First-principles data

| Formula | Symmetry | System | Functional | Remark | Result | measured |
|---|---|---|---|---|---|---|
| Si3Ge7 | No. 160 | - | PET-OMAD-S (machine-learned potential) | without LO-TO splitting | highest optical phonon frequency at Γ 391 cm⁻¹ | - |
| IrTaO4 | No. 14 | at p = 20 GPa | HSE06@PBE | - | computed band gap 1.66 eV | - |
| InAg5PO6 | No. 149 | - | MACE-MPA-0 (machine-learned potential) | - | G_Hill 37.88 GPa; E_Hill 103.6 GPa; C11 200.1 GPa; C12 101.6 GPa; C13 88.07 GPa; C33 220.3 GPa | - |
| Li8FeO5F | P63 | - | PBE+U | - | magnetic moment per atom 0.00 μB per atom | - |
| lithium gallium ditelluride | No. 166 | at the lattice parameters of InGaTe2 | PBE | - | mean density of states in a window of roughly ±0.2 eV centred on EF 0.466 states/eV per atom; average band velocity magnitude at EF 3.579 10⁵ m/s | - |
| TaWV2 | No. 225 | - | vdW-DF | - | volume per atom 15.7 A^3/atom | - |
| α-lithium iodate | - | uniaxial strain ∥ [0001]: +3% | PBEsol | - | unit-cell parameter a 5.391 Å; cell length c 5.215 Å; mass per unit volume 4.602 g/cm3; mean nearest-neighbour (NN) spacing 1.881 Å; shortest center-to-vertex distance in the I coordination polyhedron 1.832 Å; d_max from I to its first coordination shell 1.832 Å | unstrained LiIO3 (point group 6, P63): density 4.5 g/cm³; unstrained LiIO3 (α, P63): a = 5.481, c = 5.171 Å (single crystal) |
| CuPt-ordered In2PAs | - | +3% equibiaxial strain in (0001) | GFN1-xTB (tight binding) | - | volume per atom 28.2 A^3/atom | - |
| boron nitride | No. 194 | - | rVV10 | - | bulk modulus K 135 GPa | bulk modulus 36.5 GPa (hexagonal) |
| TaInCa2O6 | No. 87 | - | PBEsol | - | volume per atom 12.7 A^3/atom | - |
| maslovite (BiPtTe) | - | -0.5% equibiaxial strain in (001) | PBE | - | mean density of states in a window of roughly ±0.4 eV centred on EF 0.461 states/eV per atom; strain energy 0.603 meV/atom; mean in-plane stress σ∥ (positive = tensile) -0.741 GPa | - |
| nickel monoselenide | No. 131 | uniaxial strain ∥ [001]: +1.5% | r2SCAN | - | mean transverse strain ε_trans -0.747 % | - |
| Cu2LiNaSe2 | No. 71 | -1% equibiaxial strain in (001) | PBEsol | - | volume per atom 24.7 A^3/atom | - |
| B2NP | No. 160 | - | PBE | - | lowest q = 0 optical phonon frequency ν_opt (minus sign if imaginary) 296.9 cm⁻¹; direction-averaged optical dielectric constant 7.777 | - |
| Mg2GeSiO6 | R3 | - | PBE | doubtful: it includes the strain energy of another functional's geometry | ΔEf -2.30 eV atom⁻¹ | - |
| CdFeO4 | No. 74 | at p = 9 GPa | PBEsol | - | volume per atom 12.0 A^3/atom | - |
| NaHNb2O6 | No. 146 | - | LDA | - | ΔEf -2.61 eV atom⁻¹ | - |
| SrCa2F6 | I4/mmm | -1% biaxial strain in the (001) plane | PBE | without LO-TO splitting | highest optical phonon frequency at Γ 397 cm⁻¹ | - |
| FeNi | No. 12 | - | PBE | - | volume per atom 11.4 A^3/atom | FeNi (P4/mmm): volume 11.49 Å³/atom (diffraction) |
| NaCl-type caesium bromide | - | - | PBEsol | - | vt (polycrystal) 1.225 km s⁻¹; Debye temperature derived from elastic moduli 113.2 K | CsBr (CsCl type, Pm-3m): transverse speed of sound 1.408 km/s (single crystal, 298 K, Hill average of single-crystal constants, ultrasonic pulse), Debye temperature 118 K (298 K, diffraction, X-ray Debye-Waller factors) |
| GeSiO4 | No. 20 | - | PBEsol | - | volume per atom 14.6 A^3/atom | - |
| TiSnPb2S6 | No. 38 | - | PBEsol | - | ΔEf -0.58 eV atom⁻¹ | - |
| NbHfS4 | - | two-dimensional crystal, ε_biax = +1% in plane | PBEsol | - | computed band gap 0.00 eV | - |
| PbTlLi2 | No. 225 | - | PBEsol | - | volume per atom 20.9 A^3/atom | - |
| tungsten mononitride | No. 194 | -3% equibiaxial strain in (0001) | PBEsol | - | volume per atom 9.6 A^3/atom | unstrained WN (P-6m2): volume 10.23 Å³/atom (diffraction) |
| V2Nb2CN3 | No. 8 | - | PBEsol | - | mean density of states in a window of roughly ±0.2 eV centred on EF 0.457 states/eV per atom | - |
| FeB-type titanium monosilicide | No. 62 | uniaxial strain ∥ [001]: +2.4% | MACE-MPA-0 (machine-learned potential) | - | volume per atom 14.9 A^3/atom | - |
| Ba2Fe2OS2F2 | I4/mmm | -2.4% uniaxial strain along [001] | PET-OMat-S (machine-learned potential) | - | volume per atom 18.8 A^3/atom | unstrained Ba2Fe2OS2F2 (I4/mmm): volume 18.03 Å³/atom (diffraction) |
| HfTiO4 | I41md | at 15 GPa | revTPSS | - | volume per atom 10.9 A^3/atom | - |
| ReWS4 | - | two-dimensional crystal | r2SCAN | - | E_vac − EF 4.32 eV | - |
| SnRu2Sr3O9 | No. 65 | - | PBEsol | - | mean density of states in a window of roughly ±0.4 eV centred on EF 0.356 states/eV per atom; spin polarization near the Fermi level -12.01 %; largest atomic spin magnetic moment 1.326 μ_B | - |
| Al8C3Si3 | No. 8 | - | PET-OMat-S (machine-learned potential) | - | lowest q = 0 optical phonon frequency ν_opt (minus sign if imaginary) 47.17 cm⁻¹ | - |